Computed values

compound; space group; case; method; result; experimental value
ThRhPdH; P-6m2; -; r2SCAN; formation energy from the elements -0.61 eV per atom; -
ScRh₆Ir; Fm-3m; wavelength: 633, thickness: 10; PBEsol, from the optical spectrum; ħω_p (Drude) 6.99 eV; -
YbYSn₄; Amm2; -; r2SCAN; "theoretical density 7.77 g/cm^3; decomposition energy (negative if stable) 17 meV per atom; cohesive energy (E_coh) 3.77 eV per atom; D(EF) 0.73 per eV per atom"; -
Ta₂NiH₂; I4/mmm; -; r2SCAN; "highest Γ-point phonon frequency without LO–TO splitting 1375 cm⁻¹; minimum optical vibrational frequency 98 cm⁻¹; in-phase vibration frequency of H and its periodic replicas 1262 cm⁻¹"; -
K3Pd2AuH7; Pmmm; -; r²SCAN+rVV10; atomic volume 13.4 Å3/atom; -
YPd₂Al₃; P6/mmm; -; PBEsol with the coupling to phonons; electronic specific heat coefficient γ 8.03 mJ/(mol K²); -
LiTaSiO₅; Cc; -; PBE0; theoretical energy gap 6.31 eV; -
LiZn2BO4; Pmc21; -; r2SCAN; atomic volume 9.5 Å3/atom; -
CsCl-type LiPd; Pm-3m; -; r2SCAN; theoretical energy gap 0.00 eV; -
TlBaSe2; I-42m; -; HSE06; theoretical minimum direct energy gap 2.20 eV; -
In6Te2Se7; Cm; -; r²SCAN+rVV10; "maximum eigenvalue of the hole effective-mass tensor 4.553 m_0; splitting between the top two valence bands at the VBM 0.10 eV; mean in-plane effective mass of holes mh* 0.99 m_0"; -
ThTe₂Br₂; C2/m; -; r²SCAN+rVV10; "conduction-band density of states effective mass 1.51 m_0; effective electron mass mn* in the direction of lowest mass 0.09 m_0; largest principal value of the conduction-band effective mass tensor 17.72 m_0; energy of the next band above the CBM at the same k-point, relative to the CBM 1.15 eV; density of states effective mass of holes mdh 2.67 m_0; hole effective mass in the lightest direction 0.44 m_0"; -
TaI₂ClF₆; C2/c; -; HSE06; theoretical energy gap 2.10 eV; -
Ca₂MnZnSb₂F₂; Pccm; -; r2SCAN; "highest magnetic moment on any atom 4.00 Bohr magnetons; saturation magnetization 0.00 T; ferromagnetic stabilization energy relative to the lowest competing magnetic order -279 meV per magnetic atom"; -
CaAl₂S₄; I-4; -; r2SCAN; "optical dielectric constant 4.32; min. optical phonon freq. (Γ point) 100 cm⁻¹; highest optical phonon frequency for q → 0 including the nonanalytic term 533 cm⁻¹; average frequency ω_avg of the polar lattice vibrations 144 cm⁻¹"; -
KSbP₂S₆; P2₁2₁2₁; -; HSE06; theoretical minimum direct energy gap 3.24 eV; KSbP2S6 (P21): band gap = 2.9 eV (powder, 295 K, UV-vis diffuse reflectance)